formula  symmetry  case  method  remark  result  measured
AlInN2  P3m1  -  PBEsol  -  volume 13.1 Å³ per atom  -
BaPbCrNbO6  F-43m  -  r²SCAN  -  magnetic moment 0.30 μB per atom  -
AgNaBeF4  P6_3  -  HSE06@PBE  -  computed band gap 4.60 eV  -
Zr2TiMoTe8  P2/m  -  rev-vdW-DF2  -  density 6.812 g/cm³; mean distance to the nearest neighbour 2.802 Å; lattice constant a 6.562 Å; lattice constant b 3.776 Å; lattice constant c 13.25 Å; β of the conventional cell 90.07 °  -
Ti2TaNbCo8  R3m  under uniaxial strain of +4.5% in the [11-20] direction  PBEsol  -  lattice constant c 22.61 Å; density 9.543 g/cm³; mean distance to the nearest neighbour 2.400 Å; shortest distance from Co to its first shell of neighbours 2.320 Å; longest distance from Co to its first shell of neighbours 2.941 Å; mean transverse strain -1.123 %  -
GaPO4  I-4  -  PBEsol  without LO-TO splitting  highest zone-center phonon 1034 cm⁻¹  -
Ti3Ta3C4Si2  P3m1  under biaxial strain of +3% in the (10-10) plane  PBEsol  -  density of states within about 0.4 eV of the Fermi level 0.385 states/eV per atom; energy relative to the unstrained cell 25.19 meV/atom; mean in-plane stress, positive in tension 10.66 GPa  -
TlI-type AgCl  Cmcm  -  PBE  -  volume 21.3 Å³ per atom  AgCl (Fm-3m): volume = 21.33 Å³/atom (diffraction)
CdZnO2  P3m1  under biaxial strain of +4.5% in the (0001) plane  PBE  -  volume 15.1 Å³ per atom  -
Mg2ZnO3  I4/mmm  +0.8% uniaxial strain along [100]  SevenNet-0 (machine-learned potential)  without LO-TO splitting  highest zone-center phonon 552 cm⁻¹  -
WMoSi4  P2  +4.5% uniaxial strain along [100], other dimensions held  PBEsol  -  mean distance to the nearest neighbour 2.566 Å; shortest distance from Si to its first shell of neighbours 2.554 Å; longest distance from Si to its first shell of neighbours 2.757 Å  -
ZnO (zinc oxide)  F-43m  -  PBEsol  -  formation energy -1.48 eV per atom  ZnO (zincite, P63mc): formation enthalpy = -348 kJ/mol (298 K)